Simulation summary

AlInSb2 (P3m1), +1% uniaxial strain along [11-20] | PET-OMAD-S (machine-learned potential) | lowest Γ-point phonon frequency excluding acoustic modes (imaginary reported as negative): 39.02 cm-1
CuPtSc2V2 (P4/mmm), at 12 GPa | PET-OMAD-S (machine-learned potential) (remark: doubtful: it relaxed to a cell whose proportions differ from the given one's by over 8%) | atomic volume: 14.6 A^3/atom
cubic O3W, -1.5% uniaxial strain along [110] | PBEsol | atomic volume: 13.7 A^3/atom [measured: unstrained O3W (P21/c): volume 13.22 Å³/atom (diffraction)]
Au2Mn (I4/mmm) | revPBE (remark: without LO-TO splitting) | highest-frequency Γ mode without LO–TO splitting: 173 cm-1
GeO8Si3 (Immm), +1.5% biaxial strain in the (001) plane, other dimensions held | LDA | calculated bandgap: 3.42 eV
La2NiO6Ti (P4/mmm), at 6 GPa | PBEsol | atomic volume: 11.2 A^3/atom
PtSSe, freestanding sheet | PBE+rVV10L | calculated bandgap: 1.42 eV
LiNaNbO6Ta (R3), +1.2% uniaxial strain along [0001] | PBE | atomic volume: 12.6 A^3/atom
AsF6Na (Fm-3m) | PBE | modulus of rigidity (Hill average): 7.56 GPa | Hill-averaged Young's modulus: 20.54 GPa | elastic stiffness coefficient c11: 59.31 GPa | elastic stiffness coefficient c12: 6.45 GPa | elastic stiffness coefficient c44: 2.09 GPa
HfO6Zr2 (C2) | PBE | atomic volume: 25.3 A^3/atom
MnNd2O4 (Fmmm) | PBEsol | magnetic moment per atom: 0.00 μB/atom
PtSe2, freestanding sheet | GFN1-xTB (tight binding) (remark: without LO-TO splitting) | highest-frequency Γ mode without LO–TO splitting: 218 cm-1
beta-AlLi (Fd-3m), -1% biaxial strain in the (111) plane | PBE (remark: without LO-TO splitting) | highest-frequency Γ mode without LO–TO splitting: 394 cm-1
Al2CGeZn (P3m1) | PBE | ρ_calc: 3.927 g/cc | minimum distance from Ge to its nearest neighbors: 2.743 Å
GaIn2O6Sc (R3) | MACE-MPA-0 (machine-learned potential) | modulus of rigidity (Hill average): 67.87 GPa | Hill-averaged Young's modulus: 178.6 GPa | elastic stiffness coefficient c11: 275.7 GPa | elastic stiffness coefficient c12: 138.8 GPa | elastic stiffness coefficient c13: 101.3 GPa | elastic stiffness coefficient c33: 231.7 GPa
B3Ba3CdF3Mg2O9 (R3) | HSE06@PBE | calculated bandgap: 5.17 eV
Co7Si4 (P-6m2), no spin | WC (remark: doubtful: the average over energy may be far from the value at the Fermi level itself, and can even change the other way) | mean density of states in a window of roughly ±0.4 eV centred on E_F: 1.087 states/eV per atom
FNSn2 (Pmn21), -3% uniaxial strain along [100] | LDA | atomic volume: 17.2 A^3/atom
HfS6TiZr, freestanding sheet | PBE | calculated bandgap: 0.77 eV
Sn2SiGeO8 (Imm2) | PBEsol | atomic volume: 10.4 A^3/atom
Ge3Si3Sn2 (Cm) | HSE06 | calculated bandgap: 0.80 eV
Ba2O6RuTi (P4/mmm), +1% biaxial strain in the (100) plane | rSCAN | mean density of states in a window of roughly ±0.2 eV centred on E_F: 0.143 states/eV per atom | degree of spin polarisation around E_F: -78.43 %
OPb, freestanding sheet, +1% biaxial strain in its plane | LDA | VBM depth below vacuum: 4.97 eV
B2 CuZr | PBE (remark: doubtful: it includes the strain energy of another functional's geometry) | E_form: -0.11 eV atom⁻¹
Hf2O8TiZr (I-4), +2.4% biaxial strain in the (100) plane | CHGNet 0.3.0+D3(BJ) (machine-learned potential) | energy relative to the unstrained structure: 5.438 meV atom⁻¹ | mean in-plane stress (negative in compression): 4.616 GPa
cubic perovskite BaO3Zr, -0.8% uniaxial strain along [110] | PBEsol | ε_∞ (isotropic average): 4.944 [measured: unstrained BaO3Zr (Pm-3m): electronic permittivity 4]
F2Pb (Fm-3m), +1.2% biaxial strain in the (001) plane | WC+SOC | calculated bandgap: 4.09 eV [measured: unstrained F2Pb (cubic, Fm-3m): band gap 5.0 eV]
CoH2O2 (C2/m) | PBE0 | largest local spin magnetic moment μ_spin: 2.651 μB
AuLuSn (F-43m) | PBEsol (remark: without LO-TO splitting) | highest-frequency Γ mode without LO–TO splitting: 153 cm-1
wurtzite GeSi | PBE | modulus of rigidity (Hill average): 55.08 GPa | Hill-averaged Young's modulus: 132.7 GPa | E − E(Pmc21): 22.07 meV atom⁻¹
CrPCl, sheet, +3% uniaxial strain in its plane, at right angles to a shortest lattice vector, other dimensions held | CHGNet 0.3.0 (machine-learned potential) | energy relative to the unstrained structure: 2.333 meV atom⁻¹ | uniaxial stress (tension positive): 0.682 N/m
MnPtSb (F-43m) | r2SCAN | atomic volume: 20.0 A^3/atom [measured: volume 19.86 Å³/atom (diffraction)]